formula, symmetry, observed, theory, c33 [GPa], c44 [GPa], Voigt-Reuss-Hill Poisson ratio ν_VRH, longitudinal acoustic velocity (polycrystalline average) [km/s], transverse elastic wave velocity in the polycrystal [km/s], Debye temperature from elastic constants [K]
alpha-GeTe, R3m, "Poisson's ratio = 0.27 (resonant ultrasound spectroscopy at room temperature), longitudinal speed of sound = 2.98 km/s (polycrystal, 300 K, resonant ultrasound), transverse speed of sound = 1.8 km/s (polycrystal, resonant ultrasound spectroscopy), Debye temperature = 205 K (trigonal, distorted NaCl, calorimetric, three-dimensional Debye fit, 50 K to room temperature)", DFT-PBE, 35.96, 26.00, 0.208, 3.329, 2.021, 217.8